With HSE, we obtain for Cs2ZnGe3S8 (space group P21/c) (remark: it relaxed far from the starting structure) an energy of formation of -0.82 eV/atom.

Calculations on fangite (Tl<sub>3</sub>AsS<sub>4</sub>) with r²SCAN yield an energy of formation of -0.40 eV/atom.

In the lab, GaAs (F-43m) shows a formation enthalpy of -71 kJ/mol (298 K). With PBE0, we obtain for zinc-blende GaAs (space group F-43m) an energy of formation of -0.46 eV/atom.

Experimentally, WCl6 (R-3) has a formation enthalpy of -593.7 kJ/mol (298.15 K). Calculations on α-tungsten hexachloride with r²SCAN yield an energy of formation of -1.05 eV/atom.

With r2SCAN0, we obtain for CeRu2Si2 (space group I4/mmm) an energy of formation of -1.18 eV/atom.

As measured, Fe2TiO4 (spinel, Fd-3m) has a formation enthalpy of -356 kcal/mol (298 K). With HSEsol, we obtain for Fe<sub>2</sub>TiO<sub>4</sub> (iron orthotitanate) (space group Imma) an energy of formation of -2.30 eV/atom.

Calculations on HfAg (space group P4/nmm) with r2SCAN0 yield an energy of formation of -0.10 eV/atom.

With AM05, we obtain for Na2CdGe2Se6 (space group Cc) an energy of formation of -0.59 eV/atom.

Measurements on Bi2O2Se (I4/mmm) find a formation enthalpy of -0.9072 eV/atom (298 K, temperature dependence of measured decomposition pressure). With HSE06+D3, we obtain for Bi<sub>2</sub>O<sub>2</sub>Se (bismuth oxyselenide) (space group I4/mmm) an energy of formation of -1.01 eV/atom.

With r2SCAN, corrected for spin-orbit coupling, we obtain for Ba<sub>3</sub>ThSe<sub>7</sub> (space group Imm2) an energy of formation of -1.92 eV/atom.

Calculations on Cs<sub>2</sub>ZnGe<sub>3</sub>Te<sub>8</sub> (space group P2<sub>1</sub>2<sub>1</sub>2<sub>1</sub>) with r2SCAN+D3 yield an energy of formation of -0.49 eV/atom.

With GGA-PBE, we obtain for CsYTe<sub>3</sub>O<sub>8</sub> (space group R-3) an energy of formation of -1.68 eV/atom.

Measurements on SmS (Fm-3m) find a formation enthalpy of -431 kJ/mol (cubic, 298 K). Calculations on rock-salt SmS (space group Fm-3m) (4f electrons in the valence) with GGA-PBE yield an energy of formation of -2.18 eV/atom.

With r²SCAN, we obtain for Re<sub>4</sub>Si<sub>7</sub> (space group Cm) an energy of formation of -0.41 eV/atom.

As measured, LiBO2 (P21/c) has a formation enthalpy of -1019.2 kJ/mol, or -2.6409 eV/atom (298.15 K). Calculations on LiBO<sub>2</sub> (lithium metaborate) (space group P2<sub>1</sub>/c) with LDA yield an energy of formation of -2.65 eV/atom.

With B3LYP, we obtain for Sc3CrO6 (space group R-3) an energy of formation of -3.58 eV/atom.